PBEsol, harmonic run on Ta3SnH2 in P42/mmc, element: H finished: minimum PBEsol ω_opt at Γ (< 0 if imaginary) = 69 cm⁻¹, PBEsol wavenumber of the highest mode at q = 0 with no LO-TO correction = 1624 cm⁻¹, PBEsol-calculated frequency of the lowest-lying cell-doubling phonon (negative for an unstable mode) = 45 cm⁻¹, most negative phonon frequency (PBEsol, 0 if no imaginary modes) = 0 cm⁻¹, PBEsol highest phonon frequency ω_max = 1624 cm⁻¹, mean vibrational frequency calculated with the PBEsol functional = 525 cm⁻¹
PBEsol, harmonic run on BaHoFe2O5 in P4/mmm finished: minimum PBEsol ω_opt at Γ (< 0 if imaginary) = 76 cm⁻¹, PBEsol wavenumber of the highest mode at q = 0 with no LO-TO correction = 522 cm⁻¹, PBEsol-calculated frequency of the lowest-lying cell-doubling phonon (negative for an unstable mode) = 50 cm⁻¹, most negative phonon frequency (PBEsol, 0 if no imaginary modes) = 0 cm⁻¹, PBEsol highest phonon frequency ω_max = 584 cm⁻¹, mean vibrational frequency calculated with the PBEsol functional = 268 cm⁻¹
PBEsol, harmonic run on Cs2RbBiCl6 in R-3 finished: minimum PBEsol ω_opt at Γ (< 0 if imaginary) = 37 cm⁻¹, PBEsol wavenumber of the highest mode at q = 0 with no LO-TO correction = 253 cm⁻¹, PBEsol-calculated frequency of the lowest-lying cell-doubling phonon (negative for an unstable mode) = -12 cm⁻¹, most negative phonon frequency (PBEsol, 0 if no imaginary modes) = -12 cm⁻¹, PBEsol highest phonon frequency ω_max = 255 cm⁻¹
PBEsol, harmonic run on GdNiO3 in #167 finished: minimum PBEsol ω_opt at Γ (< 0 if imaginary) = 54 cm⁻¹, PBEsol wavenumber of the highest mode at q = 0 with no LO-TO correction = 607 cm⁻¹, PBEsol-calculated frequency of the lowest-lying cell-doubling phonon (negative for an unstable mode) = 57 cm⁻¹, most negative phonon frequency (PBEsol, 0 if no imaginary modes) = 0 cm⁻¹, PBEsol highest phonon frequency ω_max = 607 cm⁻¹, mean vibrational frequency calculated with the PBEsol functional = 309 cm⁻¹
PBEsol, harmonic run on Li2BaZn2 in R-3m, element: Ba finished: minimum PBEsol ω_opt at Γ (< 0 if imaginary) = 24 cm⁻¹, PBEsol wavenumber of the highest mode at q = 0 with no LO-TO correction = 391 cm⁻¹, PBEsol-calculated frequency of the lowest-lying cell-doubling phonon (negative for an unstable mode) = 10 cm⁻¹, most negative phonon frequency (PBEsol, 0 if no imaginary modes) = 0 cm⁻¹, PBEsol highest phonon frequency ω_max = 397 cm⁻¹, mean vibrational frequency calculated with the PBEsol functional = 173 cm⁻¹
PBEsol, harmonic run on BaPbLaF7 in #44 finished: minimum PBEsol ω_opt at Γ (< 0 if imaginary) = -45 cm⁻¹, PBEsol wavenumber of the highest mode at q = 0 with no LO-TO correction = 394 cm⁻¹, PBEsol-calculated frequency of the lowest-lying cell-doubling phonon (negative for an unstable mode) = -68 cm⁻¹, most negative phonon frequency (PBEsol, 0 if no imaginary modes) = -68 cm⁻¹, PBEsol highest phonon frequency ω_max = 423 cm⁻¹
PBEsol, harmonic run on rock-salt NaF finished: minimum PBEsol ω_opt at Γ (< 0 if imaginary) = 240 cm⁻¹, PBEsol wavenumber of the highest mode at q = 0 with no LO-TO correction = 240 cm⁻¹, PBEsol-calculated frequency of the lowest-lying cell-doubling phonon (negative for an unstable mode) = 141 cm⁻¹, most negative phonon frequency (PBEsol, 0 if no imaginary modes) = 0 cm⁻¹, PBEsol highest phonon frequency ω_max = 401 cm⁻¹, mean vibrational frequency calculated with the PBEsol functional = 218 cm⁻¹ [observed: highest zone-centre phonon 250.5 cm⁻¹]
PBEsol, harmonic run on LiTiIr2 in Fm-3m finished: minimum PBEsol ω_opt at Γ (< 0 if imaginary) = 151 cm⁻¹, PBEsol wavenumber of the highest mode at q = 0 with no LO-TO correction = 479 cm⁻¹, PBEsol-calculated frequency of the lowest-lying cell-doubling phonon (negative for an unstable mode) = 93 cm⁻¹, most negative phonon frequency (PBEsol, 0 if no imaginary modes) = 0 cm⁻¹, PBEsol highest phonon frequency ω_max = 483 cm⁻¹, mean vibrational frequency calculated with the PBEsol functional = 241 cm⁻¹